Formula; Space group; System; Theory; Remark; Result; lab value
hexagonal Hf4SiC2P; No. 187; -; HISS+SOC; -; theoretical band gap 0.00 eV; -
orthorhombic tin ditelluride (SnTe2); No. 43; -; r2SCAN meta-GGA; -; volume per atom 44.2 A^3/atom; -
zinc-blende GaSb; F-43m; +4.5% shear strain between [110] and [001]; HSE06 hybrid DFT; -; theoretical band gap 0.58 eV; unstrained GaSb (zincblende, F-43m): band gap 0.75 eV (300 K, direct)
hexagonal ScIrSi; No. 189; -; MS1; -; density of states N(E) averaged over approximately EF ± 0.2 eV 0.296 states/eV per atom; -
tetragonal LiBeP; No. 129; uniaxially strained by +1.5% along [001], zero transverse strain; LDA (VWN); -; theoretical band gap 1.10 eV; -
monoclinic SrPb5Te6; No. 12; -; HSE06 hybrid DFT; -; theoretical lowest direct bandgap 1.572 eV; -
trigonal PtAu2; No. 164; -; EAM (force field); -; volume per atom 16.4 A^3/atom; -
tetragonal Hf2Ru; No. 139; -; PET-OMAD-S (machine-learned potential); -; formation energy -0.45 eV atom⁻¹; -
CaSn2Te3; Immm; on the lattice of CaPb2Te3; HSE06 hybrid DFT; -; theoretical lowest direct bandgap 1.024 eV; -
hexagonal Na3Ba3AsSb2; No. 189; -; r2SCAN+D4+SOC; -; theoretical lowest direct bandgap 1.036 eV; -
tetragonal LaPdGa2Si; No. 107; -; HSE06 hybrid DFT; -; "density of states N(E) averaged over approximately EF ± 0.2 eV 0.243 states/eV per atom; Hill shear modulus 48.65 GPa; Hill-averaged Young's modulus 124.8 GPa; elastic modulus C11 144.5 GPa; elastic modulus C12 65.55 GPa; elastic modulus C13 73.06 GPa"; -
VRh3; R-3m; -; r2SCAN meta-GGA; -; density of states N(E) averaged over approximately EF ± 0.4 eV 0.681 states/eV per atom; -
orthorhombic SrGe4Se5; No. 71; -; r2SCAN meta-GGA; -; volume per atom 24.2 A^3/atom; -
InAl4Sb4As; R3m; -; HSE06 hybrid DFT; -; formation energy -0.30 eV atom⁻¹; -
tetragonal SrCoSi; No. 129; -; DFT-LDA; -; formation energy -0.56 eV atom⁻¹; -
trigonal PtTeSe; No. 156; -; HSE06 hybrid DFT; -; "density of states N(E) averaged over approximately EF ± 0.4 eV 0.221 states/eV per atom; highest Gamma-point phonon wavenumber of the calculated cell 208.1 cm-1"; -
hexagonal NbIrZn; No. 187; -; vdW-DF3-opt1; -; volume per atom 15.0 A^3/atom; -
CoGe2; Pnnm; -; HSE06 hybrid DFT; doubtful: it includes the strain energy of another functional's geometry; formation energy 0.11 eV atom⁻¹; -
Sr2AuP; R-3m; -; HSE06 hybrid DFT; -; theoretical lowest direct bandgap 1.010 eV; -
tetragonal potassium monouranate (K2UO4); No. 139; -; HSE06 hybrid DFT; -; theoretical band gap 3.98 eV; -
monoclinic In2Ti2O7; No. 12; biaxially strained by -3% in the (001) plane, cell otherwise fixed; MACE-MPA-0 (machine-learned potential); -; "strain energy 25.08 meV atom⁻¹; average in-plane stress (tensile positive) -10.02 GPa"; -
cubic Laves phase NbCr2; -; -; HISS; -; volume per atom 13.4 A^3/atom; volume 14.13 Å³/atom (diffraction)
tetragonal Ni2AuCd; No. 123; uniaxially strained by +0.5% along [100]; HSEsol+SOC; -; volume per atom 13.7 A^3/atom; -
2H-niobium(IV) selenide; -; -; DFT-LDA; -; density of states N(E) averaged over approximately EF ± 0.2 eV 0.938 states/eV per atom; -
monoclinic GaSeBr; No. 11; -; r2SCAN+D3(BJ); -; d_avg (Br site to first-shell neighbours) 2.277 Å; -
theta-aluminum(III) oxide; -; pressure: 3 GPa; r2SCAN meta-GGA; without LO-TO splitting; top zone-centre optical mode 861 cm-1; Al2O3 (corundum, R-3c) at ambient pressure: highest zone-centre phonon 751 cm⁻¹ (ceramic, Raman backscattering)
monoclinic Mg3CdSSeTe2; No. 8; pressure: 3 GPa; DFT (PBEsol); -; theoretical band gap 1.62 eV; -
rhombohedral W2Co3Cu; No. 166; -; HSE06 hybrid DFT; doubtful: the cells may be in different spin or electronic states, so their differences needn't come from the stated change; volume per atom 12.7 A^3/atom; -
orthorhombic MgPd5; No. 65; -; vdW-DF-cx; -; volume per atom 14.9 A^3/atom; -
tetragonal HfTaAl2; No. 123; -; DFT (PBEsol); -; "elastic modulus C33 192.1 GPa; elastic modulus C44 117.6 GPa; direction-averaged Drude plasma frequency 5.975 eV; basal-plane Drude plasma energy ħω_p 5.976 eV; Drude plasma energy ħω_p along the c axis 5.975 eV; ρ0λ averaged over transport directions 9.121 10⁻¹⁶ Ω m²"; -
Cs2RbKClF3; Pm; -; PBEsol+D3(BJ); -; average electron effective mass 0.42 m0; -
MgTiZn; P4/nmm; -; N12; -; lowest q = 0 optical phonon frequency ν_opt (minus sign if imaginary) 97.99 cm-1; -